First-principles data

Compound & Symmetry & Method & Average volume per atom [A^3/atom] & measured \\
\hline
rock salt CHf & - & PBE & 12.6 & - \\
Sc4O3SeS2 & C2 & PBE & 16.5 & - \\
CdGeO6SnZn & #146 & PBEsol & 11.3 & - \\
Cd3HgSeTe3 & #8 & PET-OMat-S+D3(BJ) (machine-learned potential) & 33.3 & - \\
A15 V3As & Pm-3n & PBEsol & 12.7 & - \\
CGe6Sn & #8 & PBEsol & 20.9 & - \\
Ga5AlP6 & Cm & PBEsol & 20.1 & - \\
ordered Hf0.75Ti0.25S2 & #10 & SevenNet-0+D3(BJ) (machine-learned potential) & 20.6 & - \\
TiAlO3 & R-3 & SevenNet-0 (machine-learned potential) & 9.7 & - \\
HfZrBr8 & P2 & PBE+D3(BJ) & 32.2 & - \\
tetragonal BaTiO3 & P4mm & optB88-vdW & 13.2 & volume = 12.85 Å³/atom (diffraction) \\
AgAl & #123 & PBEsol & 16.2 & AgAl (R-3m): volume = 17.18 Å³/atom (diffraction) \\
InAlGa2As3Sb & Cm & PBEsol & 25.6 & - \\
ordered SnSe0.25S1.75 & #160 & PET-OMat-S (machine-learned potential) & 24.7 & - \\
Al4As2PSb & #82 & PBEsol & 23.7 & - \\
BaNb2O6 & #162 & PBEsol & 15.3 & BaNb2O6 (P21/c): volume = 13.86 Å³/atom (diffraction) \\
AgFePt2 & #12 & r²SCAN & 15.1 & - \\
C3Ge2Si5 & #5 & PET-OMAD-S (machine-learned potential) & 13.8 & - \\
CuPt3Al12 & Im-3m & PBE & 15.2 & - \\
ordered SnS1.5Se0.5 & #166 & PBEsol & 23.9 & - \\
GeSSe & #156 & PBE+D3(BJ) & 20.7 & - \\
Al4NiRu & #166 & PBEsol & 15.7 & - \\
Co2Ni2Cu & Immm & MACE-MPA-0 (machine-learned potential) & 11.1 & - \\
InN2Y & #123 & r²SCAN+rVV10 & 13.7 & - \\